Simulation summary

crystal & space group & case & theory & result & expt. \\
\hline
WMoS4 & P-3m1 & - & PBE+D3(BJ) & lattice constant a 3.151 Å; lattice constant c 24.20 Å; density 6.513 g/cm³; mean distance to the nearest neighbour 2.403 Å & - \\
Ir2NiCuAl4 & #65 & - & DFT-PBEsol & lattice constant a 5.917 Å; lattice constant b 11.80 Å; lattice constant c 2.956 Å; density 9.889 g/cm³; mean distance to the nearest neighbour 2.531 Å; shortest distance from Al to its first shell of neighbours 2.504 Å & - \\
CsSrCl3 & #63 & (100) in-plane biaxial strain of +1.5% & DFT-PBEsol & lattice constant a 4.262 Å; lattice constant b 14.47 Å; lattice constant c 10.94 Å; density 3.218 g/cm³; mean distance to the nearest neighbour 2.988 Å; shortest distance from Cl to its first shell of neighbours 2.867 Å & - \\
rock-salt LiH & - & - & DFT-PBE & lattice constant a 3.998 Å; density 0.826 g/cm³; mean distance to the nearest neighbour 1.999 Å; shortest distance from H to its first shell of neighbours 1.999 Å; longest distance from H to its first shell of neighbours 1.999 Å & a = 4.1 Å, density 0.78 g/cm³ (relative density) \\
K6ZnSe4 & P63mc & at 0.5 GPa & DFT (r2SCAN) & lattice constant a 10.13 Å; lattice constant c 7.819 Å; density 2.942 g/cm³; mean distance to the nearest neighbour 2.923 Å; shortest distance from Se to its first shell of neighbours 2.522 Å; longest distance from Se to its first shell of neighbours 2.526 Å & - \\
Fe3Zn & #225 & P = 5 GPa & DFT-PBEsol & lattice constant a 5.657 Å; density 8.547 g/cm³; mean distance to the nearest neighbour 2.449 Å; mean distance from the Zn site to its 8 nearest neighbours 2.449 Å & - \\
ordered InP0.5Sb0.5 & #8 & (001) in-plane biaxial strain of -0.5% & DFT (LDA) & lattice constant a 6.163 Å; lattice constant b 5.500 Å; lattice constant c 6.206 Å; density 6.913 g/cm³; mean distance to the nearest neighbour 2.667 Å; shortest distance from P to its first shell of neighbours 2.652 Å & - \\
ordered In0.75Ga0.25As0.5Sb0.5 & #115 & - & DFT-PBE & lattice constant a 4.464 Å; lattice constant c 12.61 Å; density 5.336 g/cm³; mean distance to the nearest neighbour 2.700 Å; shortest distance from As to its first shell of neighbours 2.699 Å; longest distance from As to its first shell of neighbours 2.699 Å & - \\
CoCu3 & #166 & - & DFT-PBEsol & lattice constant a 2.489 Å; lattice constant c 24.78 Å; density 9.353 g/cm³; mean distance to the nearest neighbour 2.489 Å; shortest distance from Cu to its first shell of neighbours 2.489 Å; longest distance from Cu to its first shell of neighbours 2.527 Å & - \\
NbWTe4 & Pmn21 & +2.4% biaxial strain in the (100) plane & PBE+D3(BJ) & lattice constant a 3.457 Å; lattice constant b 6.620 Å; lattice constant c 13.48 Å; density 8.472 g/cm³; mean distance to the nearest neighbour 2.769 Å; shortest distance from Nb to its first shell of neighbours 2.761 Å & - \\
NaCl-type NaBr & - & (111) in-plane biaxial strain of +1.5% & DFT-PBE & lattice constant a 6.058 Å; density 3.075 g/cm³; mean distance to the nearest neighbour 3.029 Å; shortest distance from Na to its first shell of neighbours 3.029 Å; longest distance from Na to its first shell of neighbours 3.029 Å; strain normal to the (111) plane -1.246 % & unstrained NaBr (Fm-3m): density 3.2 g/cm³ (single crystal, 293 K); unstrained NaBr (rock-salt (B1), Fm-3m): a = 5.96 Å (298 K) \\
Co2PtCu4 & #160 & (0001) in-plane biaxial strain of -1.2% & DFT-PBEsol & lattice constant a 2.547 Å; lattice constant c 43.65 Å; density 11.52 g/cm³; mean distance to the nearest neighbour 2.506 Å; shortest distance from Co to its first shell of neighbours 2.491 Å; longest distance from Co to its first shell of neighbours 2.613 Å & - \\
chalcopyrite AgGaS2 & #122 & - & DFT-PBEsol & lattice constant a 5.652 Å; lattice constant c 10.50 Å; density 4.788 g/cm³; mean distance to the nearest neighbour 2.342 Å; shortest distance from Ag to its first shell of neighbours 2.501 Å; longest distance from Ag to its first shell of neighbours 2.501 Å & a = 5.754, c = 10.295 Å (diffraction), density 4.72 g/cm³ (chalcopyrite, X-ray) \\
Ho2Co2Ag & #127 & - & DFT-PBE & lattice constant a 7.017 Å; lattice constant c 3.811 Å & - \\
TaNbCN & P3m1 & -1.2% biaxial strain in the (11-20) plane & DFT-PBEsol & lattice constant a 3.231 Å; lattice constant c 5.781 Å; density 9.377 g/cm³; mean distance to the nearest neighbour 2.014 Å; shortest distance from Nb to its first shell of neighbours 2.024 Å; longest distance from Nb to its first shell of neighbours 2.103 Å & - \\
high tridymite (SiO2) & - & (11-20) in-plane biaxial strain of -3% & DFT-PBE & lattice constant a 5.230 Å; lattice constant c 8.400 Å; density 1.948 g/cm³; mean distance to the nearest neighbour 1.607 Å; shortest distance from Si to its first shell of neighbours 1.600 Å; longest distance from Si to its first shell of neighbours 1.618 Å & unstrained SiO2 (high tridymite, P63/mmc): density 2.2 g/cm³ (high-temperature form); unstrained SiO2 (α-tridymite, P63/mmc): a = 5.01, c = 8.18 Å (hexagonal cell) \\
ordered Si0.5Ge0.25Sn0.25 & #160 & - & DFT-PBEsol & lattice constant a 4.065 Å; lattice constant c 20.12 Å; density 4.282 g/cm³; mean distance to the nearest neighbour 2.450 Å; shortest distance from Si to its first shell of neighbours 2.397 Å; longest distance from Si to its first shell of neighbours 2.594 Å & - \\
BaTiS3 & #194 & - & DFT-PBEsol & lattice constant a 6.636 Å; lattice constant c 5.722 Å; density 4.282 g/cm³; mean distance to the nearest neighbour 2.591 Å & a = 6.743, c = 5.832 Å (2H-BaNiO3 type) \\
LaBiAl2O6 & #155 & (0001) in-plane biaxial strain of +0.75% & DFT-PBE & lattice constant a 5.453 Å; lattice constant c 13.10 Å; density 7.354 g/cm³; mean distance to the nearest neighbour 2.036 Å; shortest distance from Al to its first shell of neighbours 1.930 Å; longest distance from Al to its first shell of neighbours 1.943 Å & - \\
Mg2Ni3P & #166 & - & DFT-PBE & lattice constant a 4.989 Å; lattice constant c 10.85 Å; density 5.445 g/cm³; mean distance to the nearest neighbour 2.432 Å; shortest distance from P to its first shell of neighbours 2.312 Å; longest distance from P to its first shell of neighbours 2.312 Å & a = 4.971, c = 10.961 Å (X-ray diffraction) \\
SrCaNi4O8 & Pmmn & - & PBE+U & lattice constant a 5.903 Å; lattice constant b 11.28 Å; lattice constant c 5.076 Å & - \\
Cs2Cr2Sb2O7 & #12 & - & PBE+U & lattice constant a 10.17 Å; lattice constant b 6.306 Å; lattice constant c 8.966 Å; β of the conventional cell 91.30 ° & - \\
Cd6S3Se2Te & #156 & (0001) in-plane biaxial strain of -1.5% & DFT-PBE & lattice constant a 4.259 Å; lattice constant c 21.51 Å; density 5.190 g/cm³; mean distance to the nearest neighbour 2.604 Å; shortest distance from Se to its first shell of neighbours 2.646 Å; longest distance from Se to its first shell of neighbours 2.681 Å & - \\
CoV2O5 & #9 & - & PBE+U & lattice constant a 10.08 Å; lattice constant b 5.137 Å; lattice constant c 7.067 Å; β of the conventional cell 111.8 ° & - \\